First-principles data

hexagonal ReB2, uniaxially strained by -1% along [1-100] by r²SCAN (remark: without LO-TO splitting) → top zone-centre optical mode 803 cm^-1
FeBr3 (space group R-3) by rev-vdW-DF2 (remark: not the ground state) → N(E) within ~0.2 eV of E_F 0.749 states/eV per atom, spin polarisation of the electronic states near the Fermi level -5.63 %, max. atomic spin moment m_s 3.693 μB; vs measured: ordered moment 4.9 μB (single crystal, for Fe, 4.8 K, single-crystal neutron diffraction)